DFT results

Task: estimate the PBE+D3(BJ) result for monoclinic As4 Cl3 P3 (Pc, no. 7) (+1.5% equibiaxial strain in (001)).
Answer: electron effective mass m* 0.53 m_e

Task: estimate the PET-OMat-S (machine-learned potential) result for cubic C1 N3 Nb4 (Pm-3m, no. 221).
Answer: mean atomic volume 11.2 Å3/atom

Q: What does MS2 give for tetragonal O3 Pb1 Sn1 (P4mm, no. 99)?
A: The electron effective mass m* is 0.27 m_e.

Q: What does PBE give for trigonal Au1 Cu1 Sn2 (P-3m1, no. 164) (uniaxially strained by -1.5% along [1-100])?
A: The mean atomic volume is 21.4 Å3/atom.

Task: estimate the PBE result for trigonal LiNbO3 (-1.2% equibiaxial strain in (11-20)).
Answer: mean atomic volume 10.7 Å3/atom
In the lab, unstrained LiNbO3 (R3c) shows a volume of 10.62 Å³/atom (300 K, diffraction).

Q: What does PBE give for Nb2WMo3 (Cmm2) (-1% biaxial strain in the (001) plane)?
A: The distance from tungsten to the furthest atom in its first coordination sphere is 3.246 angstrom and the ε⊥ (normal to the (001) plane) is 1.028 %.

Task: estimate the HSEsol result for tetragonal Ba2 O6 Ti1 Zr1 (P4/mmm, no. 123).
Answer: calculated energy gap 3.07 eV
As measured, Ba2 O6 Ti1 Zr1 (alloy, Pm-3m) has a band gap of 3.3 eV (diffuse reflectance).

Task: estimate the PBE result for tetragonal C2 Ta1 Zr1 (P4/mmm, no. 123).
Answer: K0 278 GPa

Task: estimate the PBE+D3(BJ) result for trigonal Cd1 Hg1 S3 Zn1 (P3m1, no. 156).
Answer: direction-averaged hole mass mh (harmonic mean) 0.233 m_e

Q: What does GFN1-xTB (tight binding) give for 3C-SiC?
A: The ΔE (vs. P63mc phase) is -14.23 meV per atom.

Q: What does PBE give for monoclinic ordered GaP0.75Sb0.25 (Cm, no. 8)?
A: The mean atomic volume is 23.3 Å3/atom.

Task: estimate the r²SCAN result for ScTaO4 (I-4m2) (-1.5% uniaxial strain along [100]).
Answer: unit-cell parameter c 10.37 angstrom, density 6.085 g/cc, average nearest-neighbor distance ⟨dNN⟩ 1.988 angstrom, minimum first-shell coordination distance d_min of Ta 1.968 angstrom, distance from tantalum to the furthest atom in its first coordination sphere 1.995 angstrom and ⟨ε⊥⟩ 0.529 %

Task: estimate the rSCAN result for Pb3HfSnO7 (I4mm).
Answer: direction-averaged hole mass mh (harmonic mean) 1.146 m_e

Task: estimate the PBEsol result for orthorhombic Cd3 P1 Sb1 (Pmm2, no. 25) (-1% equibiaxial strain in (001)).
Answer: distance from cadmium to the furthest atom in its first coordination sphere 3.549 angstrom and ε⊥ (normal to the (001) plane) 1.066 %

Task: estimate the LDA result for Te (C2/m).
Answer: K0 57 GPa
Experimentally, Te (P3121) has a bulk modulus of 23 GPa (298 K, isothermal).

Task: estimate the r²SCAN result for orthorhombic Al1 Cu2 Ga1 O4 (Imm2, no. 44) (+1% equibiaxial strain in (001)).
Answer: calculated energy gap 1.69 eV
In the lab, unstrained CuAl0.5Ga0.5O2 (alloy, R-3m) shows a band gap of 2.84 eV (optical absorption).

Task: estimate the r²SCAN result for tetragonal Fe1 Ga2 Te4 (P-42m, no. 111) (+2% equibiaxial strain in (001)) (remark: not the ground state).
Answer: mean density of states in a window of roughly ±0.2 eV centred on EF 0.039 states/eV per atom, spin polarization P close to the Fermi level -34.05 % and max. atomic spin moment ms 3.257 μB

Task: estimate the LDA result for orthorhombic Mo1 Si2 Zr1 (Pmm2, no. 25).
Answer: lowest optical phonon frequency at Γ (imaginary shown as negative) 165.2 cm⁻¹

Q: What does revPBE+D3(BJ) give for beta-NaFeO2-type ZnGeN2?
A: The calculated Eg^dir is 1.963 eV.
Measurements on it find a band gap of 3.2 eV.

Task: estimate the PBEsol result for Co3InN (Pm-3m) (spins alternating (111) planes).
Answer: mean density of states in a window of roughly ±0.4 eV centred on EF 1.051 states/eV per atom, max. atomic spin moment ms 0.479 μB and relative energy (reference: run with ferromagnetic initial moments) 34.49 meV per Co atom

Task: estimate the PBEsol result for tetragonal Cs2 Cu1 F4 (I4/mmm, no. 139) (in the unit cell of Cs2AgF4).
Answer: calculated energy gap 0.00 eV

Q: What does PET-OMat-S (machine-learned potential) give for chalcopyrite CdSiAs2 (I-42d, no. 122) (remark: without LO-TO splitting)?
A: The maximum zone-center phonon frequency (no LO-TO splitting) is 368 cm⁻¹.

Task: estimate the WC result for a sheet of Sn2S3Se.
Answer: calculated energy gap 1.08 eV

Task: estimate the MACE-MPA-0 (machine-learned potential) result for tetragonal Cr1 Hg1 S4 Sr2 (P4/mmm, no. 123) (+1.5% [001]/[100] shear strain).
Answer: energy relative to the unstrained structure -0.966 meV per atom and shear stress -0.183 GPa

Task: estimate the PET-OMAD-S+D3(BJ) (machine-learned potential) result for orthorhombic Al3 As1 P1 Sb1 (Imm2, no. 44).
Answer: lowest optical phonon frequency at Γ (imaginary shown as negative) 67.25 cm⁻¹

Q: What does PBE give for tetragonal La1 Li3 (P4/mmm, no. 123)?
A: The mean density of states in a window of roughly ±0.2 eV centred on EF is 1.599 states/eV per atom and the mean Fermi velocity ⟨vF⟩ is 1.810 10⁵ m/s.

Q: What does HSEsol give for Al2AsPO8 (I-4)?
A: The calculated Eg^dir is 6.557 eV.

Task: estimate the AM05 result for orthorhombic Al2 Au1 In1 P4 (Pmm2, no. 25).
Answer: mean density of states in a window of roughly ±0.2 eV centred on EF 0.359 states/eV per atom

Task: estimate the PET-OMat-S (machine-learned potential) result for monoclinic B4 Co1 Fe3 (Pm, no. 6) (uniaxially strained by -2% along [001]).
Answer: energy relative to the unstrained structure 2.747 meV per atom and longitudinal stress in uniaxial tension (+) or compression (−) -5.602 GPa

Q: What does PBEsol give for rhombohedral Ba1 Cr1 O8 Sr2 Ti1 (R3m, no. 160)?
A: The density is 4.649 g/cc, the average nearest-neighbor distance ⟨dNN⟩ is 1.895 angstrom, the cell parameter a is 5.727 angstrom, the unit-cell parameter c is 20.39 angstrom and the Cr-site bond length averaged over the 4 nearest neighbours is 1.648 angstrom.

Task: estimate the vdW-DF-cx result for trigonal ordered Cd0.5Zn0.5Te (P3m1, no. 156).
Answer: Hill shear modulus 15.02 GPa, E_VRH 40.63 GPa, elastic stiffness constant C11 65.64 GPa, elastic stiffness constant C12 37.24 GPa and elastic stiffness constant C13 31.15 GPa

Q: What does rVV10 give for orthorhombic ordered Sn0.5Ge0.5Se (Pmc21, no. 26) (uniaxially strained by -4.5% along [100])?
A: The distance from selenium to the furthest atom in its first coordination sphere is 2.900 angstrom and the ⟨ε⊥⟩ is 2.034 %.